| crystal | symmetry | system | functional | remark | result | measured |
|---|---|---|---|---|---|---|
| AgRu | P4/mmm, #123 | - | PBEsol | - | density of states within about 0.2 eV of the Fermi level 1.363 states/eV per atom; mean Fermi velocity 3.740 10⁵ m/s; spin polarisation near the Fermi level 4.01 % | - |
| W2SeTe3 | Pm, #6 | - | LDA | - | density of states within about 0.2 eV of the Fermi level 0.222 states/eV per atom | - |
| RhNiCu3Al5 | P4mm, #99 | - | HSE06 | - | density of states within about 0.2 eV of the Fermi level 0.237 states/eV per atom | - |
| Ag4In3 | I4/mmm | - | SOGGA | doubtful | density of states within about 0.2 eV of the Fermi level 0.265 states/eV per atom | - |
| Rh2Cu3Pt3 | C222 | - | HISS | - | density of states within about 0.2 eV of the Fermi level 0.600 states/eV per atom | - |
| LuCuSb2 | P4/nmm | - | SG4 | - | density of states within about 0.2 eV of the Fermi level 0.305 states/eV per atom | - |
| HfZr4N5 | I4/mmm, #139 | under biaxial strain of +1.5% in the (110) plane | PBEsol | - | density of states within about 0.2 eV of the Fermi level 0.329 states/eV per atom; energy relative to the unstrained cell 9.966 meV/atom; mean in-plane stress, positive in tension 9.054 GPa | - |
| Ti3Nb2Cr2 | C2/m | - | HSE06 | - | density of states within about 0.2 eV of the Fermi level 0.774 states/eV per atom | - |
| Rh8Co | I4/mmm, #139 | pressure: 4 GPa | PBEsol | - | density of states within about 0.2 eV of the Fermi level 1.401 states/eV per atom; spin polarisation near the Fermi level 5.48 % | - |
| W3Pb | Pm-3n, #223 | under biaxial strain of +0.5% in the (111) plane | LDA | - | density of states within about 0.2 eV of the Fermi level 0.547 states/eV per atom; energy relative to the unstrained cell 0.783 meV/atom; mean in-plane stress, positive in tension 1.491 GPa | - |
| Sr2ZnGeN | P21/m, #11 | - | vdW-DF2 | - | density of states within about 0.2 eV of the Fermi level 0.570 states/eV per atom | - |
| SrRu2Ga5 | Immm, #71 | +4.5% [010]/[100] shear strain | r²SCAN+rVV10 | - | density of states within about 0.2 eV of the Fermi level 0.507 states/eV per atom | - |
| ZrCrCu | P4/nmm, #129 | - | MS-PBEl | not the ground state; doubtful | density of states within about 0.2 eV of the Fermi level 1.107 states/eV per atom | - |
| HoAl2 | Fd-3m, #227 | +3.6% axial strain in the [001] direction | LDA | not the ground state | density of states within about 0.2 eV of the Fermi level 5.462 states/eV per atom; spin polarisation near the Fermi level -88.85 %; largest spin moment on one atom 3.551 μB | unstrained HoAl2 (Fd-3m): ordered moment = 8.6 μB (for Ho, polarized neutron diffraction) |
| YPt2B2C | I4/mmm, #139 | -1% axial strain in the [001] direction | r²SCAN+SOC | - | density of states within about 0.2 eV of the Fermi level 0.329 states/eV per atom; energy relative to the unstrained cell 1.245 meV/atom; uniaxial stress, positive in tension -3.159 GPa | - |
| La2FeScSe6 | Fm-3m, #225 | pressure: 1 GPa | PBEsol | - | density of states within about 0.2 eV of the Fermi level 0.568 states/eV per atom; spin polarisation near the Fermi level -82.62 %; largest spin moment on one atom 0.882 μB | - |
| MgCd3S3Se | Pmmm | - | optB88-vdW | - | density of states within about 0.2 eV of the Fermi level 0.115 states/eV per atom | - |
| Ti2HfVN4 | R3m, #160 | under biaxial strain of -3% in the (0001) plane | mBEEF | - | density of states within about 0.2 eV of the Fermi level 0.471 states/eV per atom; energy relative to the unstrained cell 28.27 meV/atom; mean in-plane stress, positive in tension -17.10 GPa | - |
| Fe2MnPt | Fm-3m, #225 | - | PBEsol | - | density of states within about 0.2 eV of the Fermi level 1.230 states/eV per atom; mean Fermi velocity 2.354 10⁵ m/s; spin polarisation near the Fermi level -0.06 %; largest spin moment on one atom 2.653 μB | - |
| alpha-ThSi2-type LaSi2 | - | - | PBEsol | - | density of states within about 0.2 eV of the Fermi level 0.521 states/eV per atom | - |
| Sc2GeSe | P3m1, #156 | - | OFR2 | - | density of states within about 0.2 eV of the Fermi level 0.533 states/eV per atom | - |
| WAlO4 | Cmmm, #65 | +1.5% axial strain in the [010] direction | vdW-DF-cx | - | density of states within about 0.2 eV of the Fermi level 0.224 states/eV per atom | - |
| Ir3Ni2Cu | P3m1, #156 | - | BLYP | - | density of states within about 0.2 eV of the Fermi level 1.310 states/eV per atom | - |
| AgPd2Zn | Fm-3m, #225 | same cell size and shape as MgPd2Zn | r²SCAN | - | density of states within about 0.2 eV of the Fermi level 0.185 states/eV per atom; mean Fermi velocity 9.741 10⁵ m/s | - |